monoclinic Ni3Al2AgCu9 in Cm / HISS / average DOS within approximately ±0.4 eV of the Fermi level 0.287 states/eV per atom
monoclinic Ge2ZrF8 in C2/m / r2SCAN0 / calculated bandgap energy 6.7 eV
tetragonal YbCu2Si2 (100) surface in I4/mmm, 5.9 Å film / GGA-PBEsol / calculated bandgap energy 0.0 eV [expt.: bulk YbCu2Si2 (I4/mmm): band gap 0 eV (a metal, no gap)]
BaCd in Pmma / r²SCAN / elastic Debye temperature θD 154.8 K
tetragonal LaPd6In in P4/mmm, point defect Sn_{In}, 1 in 4 / r²SCAN / substitution energy E_sub -0.1 eV
monoclinic CoAsO4 in C2/m, nanosheet, 1 layer / LDA / ionization energy 7.5 eV
WNbVCrC3 in Pm / MACE-MPA-0 (machine-learned potential) / heat of formation -0.3 eV per atom
orthorhombic MgHf2In3 in Cmmm, point defect Al_{Mg}, 1 in 6 / rev-vdW-DF2 / average DOS within approximately ±0.4 eV of the Fermi level 0.398 states/eV per atom